With PET-OMat-S (machine-learned potential), we obtain for MnFe2PtNi2 in P2/m a V/N of 13 A^3/atom. Calculations on LuZrBi in P4/nmm with PET-OMat-S (machine-learned potential) yield a V/N of 26 A^3/atom. Calculations on CdSnO3 in R3c (R3 order with 100% unlike pairs) with GGA-PBEsol yield a V/N of 12 A^3/atom. Calculations on WMn2Zn in P4/mmm with r²SCAN-L (remark: doubtful) yield a V/N of 13 A^3/atom. With GGA-PBEsol, we obtain for Ba2CuO3 in Immm (under biaxial strain of +3.6% in the (001) plane) a V/N of 17 A^3/atom. Measurements on Sr (Fm-3m) find a volume of 56.32 Å³/atom (diffraction). With PBEsol+D3(BJ), we obtain for body-centered cubic Sr a V/N of 48 A^3/atom. With GGA-PBEsol, we obtain for CoNiMn2 in P-6m2 a V/N of 10 A^3/atom. Measurements on unstrained MgTa2O6 (P42/mnm) find a volume of 11.38 Å³/atom (diffraction). Calculations on MgTa2O6 in P4_2/mnm (under biaxial strain of -4.5% in the (001) plane) with TPSS yield a V/N of 11 A^3/atom. In the lab, CsBrF6 (R-3) shows a volume of 17.48 Å³/atom (diffraction). With LDA, we obtain for CsBrF6 in R-3m a V/N of 17 A^3/atom. In experiments on BaCu2GeS4 (P31), the volume is 21.65 Å³/atom (diffraction). With r²SCAN, we obtain for BaCu2GeS4 in I222 a V/N of 23 A^3/atom. With GGA-PBEsol, we obtain for ordered Mg0.5Hg0.25Cd0.25Se in P3m1 a V/N of 27 A^3/atom. Calculations on La9Co2NiBi3 in P-3m1 with PET-MAD-S 1.6 (machine-learned potential) yield a V/N of 30 A^3/atom.